Calculations on the (001) facet of platinum tin selenide PtSnSe (#198) (slab thickness = 12.7 Å) with PBE yield an E<sub>vac</sub> − E<sub>VBM</sub> of 5.06 eV.
Calculations on a neutral zinc-site vacancy (VZn) (site 2 of 2) in Zn<sub>2</sub>SnGeN<sub>4</sub> (#7) (32 atoms per supercell, pure elements as reference) with PBE yield an energy of formation of 4.82 eV.
With PET-MAD-S 1.6 (machine-learned potential), we obtain for Zr10AlGaSn6 (P-31m) an atomic volume of 21.5 Å3/atom.
Calculations on the (100) facet of tungsten cobalt platinum phosphide W<sub>2</sub>CoPtP<sub>2</sub> (#31) (slab thickness = 5.9 Å) with PBE yield an electronic DOS in a window of about ±0.2 eV centered on the Fermi energy of 0.857 states/eV per atom.
With SCAN, we obtain for indium on the tantalum site (InTa) in TaSiC<sub>2</sub> (#156) (1 out of 9) an electronic DOS in a window of about ±0.4 eV centered on the Fermi energy of 0.291 states/eV per atom.
With r²SCAN, we obtain for a neutral carbon-site vacancy (VC) (next to 3 Ti and 3 Zr) in zirconium titanium carbide ZrTi<sub>2</sub>C<sub>3</sub> (#164) (24 atoms per supercell, pure elements as reference) an energy of formation of 1.30 eV.
With WC, we obtain for the (11-20) facet of tantalum niobium carbide TaNbC<sub>2</sub> (#166) (slab thickness = 4.7 Å) a work function Φ of 3.94 eV.
With PBEsol, we obtain for PbGeCSi (#156) an electronic DOS in a window of about ±0.2 eV centered on the Fermi energy of 0.131 states/eV per atom.
Calculations on the (110) surface of anatase TiO2 (I41/amd) (4.0 Å film) with PBE+U yield an E<sub>vac</sub> − E<sub>VBM</sub> of 5.93 eV. As measured, TiO2 (anatase, I41/amd) has an ionisation energy of 7.3 eV (valence band maximum relative to vacuum).
Calculations on the (110) facet of tiemannite (HgSe) (slab thickness = 17.4 Å) with HSE06 yield an E<sub>vac</sub> − E<sub>VBM</sub> of 5.73 eV. In the lab, HgSe (F-43m) shows an ionisation energy of 5.8 eV (photoelectric threshold).
With r²SCAN, we obtain for the silver sulfide Ag<sub>2</sub>S (#63) (remark: doubtful: it relaxed to a cell whose proportions differ from the given one's by over 8%) an atomic volume of 20.4 Å3/atom. As measured, Ag2S (P21/c) has a volume of 18.93 Å³/atom (diffraction).
Calculations on the (001) facet of hafnium molybdenum silicide HfMoSi (#62) (slab thickness = 4.1 Å) with PBE yield a γ<sub>surf</sub> of 2.44 J/m².
With r2SCAN+D3(BJ)-ATM, we obtain for HfZrP2I2 (Pm) an ε(0) of 16.6.
With r²SCAN, we obtain for Mg3Zn2O5 (C2/m) a smallest interatomic separation of 2.097 Å.
Calculations on the (100) facet of strontium cobalt nickel arsenide SrCoNiAs<sub>2</sub> (#119) (slab thickness = 8.1 Å) with PBE yield a γ<sub>surf</sub> of 0.75 J/m².
Calculations on Sb<sub>4</sub>SeS<sub>5</sub> (#8) with PET-OMAD-S (machine-learned potential) (remark: doubtful: it includes the strain energy of another functional's geometry) yield a mixing enthalpy with respect to R-3m Sb<sub>2</sub>S<sub>3</sub> and R-3m Sb<sub>2</sub>Se<sub>3</sub> of -1.189 meV/atom.
With LAK, we obtain for a 2D sheet of In<sub>6</sub>Te<sub>3</sub>Se<sub>2</sub>S (remark: doubtful) an EA of 3.84 eV.
With LDA, we obtain for a 2D sheet of tin oxide SnO a theoretical largest spacing between adjacent energy levels near the Fermi level of 3.021 eV and a theoretical ε(lowest unoccupied) − ε(highest occupied) of 3.021 eV.
Calculations on neutral interstitial oxygen (O<sub>i</sub>) in scandium indium nitride Sc<sub>2</sub>InN<sub>3</sub> (#71) (in-plane biaxial strain of +2.4%, (001) orientation (pseudocubic {110}), 30-atom simulation cell) with r2SCAN+rVV10 yield a theoretical largest spacing between adjacent energy levels near the Fermi level of 1.524 eV and a theoretical ε(lowest unoccupied) − ε(highest occupied) of 1.524 eV.
With LDA, we obtain for HfZrAs<sub>2</sub>Br<sub>2</sub> (#10) (remark: doubtful: it includes the strain energy of another functional's geometry) a formation energy of -1.01 eV atom⁻¹.
Calculations on BiSbSeTe<sub>2</sub> (#10) with r2SCAN+D3(BJ) yield a formation energy of -0.27 eV atom⁻¹.
With PBE, we obtain for neutral interstitial hydrogen (H<sub>i</sub>) in CaB<sub>3</sub>C<sub>3</sub> (#160) (28 atoms per supercell, pure elements as reference) (remark: doubtful: it includes the strain energy of another functional's geometry) an energy of formation of 1.46 eV.
With PBEsol, we obtain for a neutral cadmium-site vacancy (VCd) in cadmium mercury telluride CdHg<sub>2</sub>Te<sub>3</sub> (#156) (24 atoms/cell) a mean outward displacement of first-shell atoms from the defect site of -0.267 Å and a largest host-atom relaxation distance of 0.319 Å.
Calculations on the AgAlSSe(010) surface (#9) (slab thickness = 4.2 Å) with HSE03 yield an EA of 3.27 eV.
Calculations on Nb substituting for Ti in ZrTi2N3 (P-3m1) (1 in 8) with PBE yield a lattice constant a of 3.105 Å, a lattice parameter c of 7.580 Å, a ⟨d⟩ from the doped site to its 6 NNs of 2.195 Å and an atomic volume change ΔΩ/Ω<sub>0</sub> of 0.949 %.
With HSEsol, we obtain for SiGe<sub>7</sub> (#38) a theoretical ε(lowest unoccupied) − ε(highest occupied) of 0.000 eV.
Calculations on the (11-20) surface of MgZn2Se3 (P3m1) (8.1 Å film) with r²SCAN yield an EA of 3.44 eV.
Calculations on a neutral tin-site vacancy (VSn) in SnSiGe<sub>2</sub> (#156) (36 atoms per supercell, pure elements as reference) with revPBE (remark: doubtful: it includes the strain energy of another functional's geometry) yield an energy of formation of 1.62 eV.
With SevenNet-0 (machine-learned potential), we obtain for Cd3Hg2SeTe4 (I-4m2) an atomic volume of 35.3 Å3/atom.
Calculations on a sheet of BiSbSe2Te (R3m) (2 layers) with TPSS yield an E<sub>vac</sub> − E<sub>VBM</sub> of 5.36 eV.
With PBEsol, we obtain for the intermetallic PdNiAgIn<sub>2</sub>(11-20) surface (#156) (slab thickness = 6.5 Å) a work function Φ of 4.45 eV.
Calculations on Ag5PS4ICl (Pm) with r²SCAN yield a mixing enthalpy with respect to Amm2 Ag<sub>5</sub>PS<sub>4</sub>I<sub>2</sub> and Amm2 Ag<sub>5</sub>PS<sub>4</sub>Cl<sub>2</sub> of -3.144 meV/atom.